We ran r2SCAN+rVV10 on V3FeCo4 (Im-3m) and found that its magnetization M is 1.3 Bohr magnetons per atom.
We ran r2SCANh on Cs9In5Si7O26 (R3) and found that its magnetization M is 0.0 Bohr magnetons per atom.
We ran r²SCAN on In2NbO5 (P63/mmc) and found that its magnetization M is 0.0 Bohr magnetons per atom.
We ran r2SCAN+rVV10 on ZnF2 (Pbcn) and found that its magnetization M is 0.0 Bohr magnetons per atom.
We ran r2SCAN+rVV10 on Fe3TaSe5 (Pmm2) and found that its magnetization M is 0.0 Bohr magnetons per atom.
We ran r2SCAN+U on La2NiMnO6 (P321) and found that its magnetization M is 0.0 Bohr magnetons per atom. Experiment gives La2NiMnO6 (P21/c) a net moment of 0.495 μB/atom (roughly, at 5 K, from the saturation magnetisation, on a polycrystal).
When MnSiO3 (R-3) is calculated with r2SCAN+U, the magnetization M is 0.0 Bohr magnetons per atom.
When MnFeGe (P-3m1) is calculated with r²SCAN, the magnetization M is 0.6 Bohr magnetons per atom.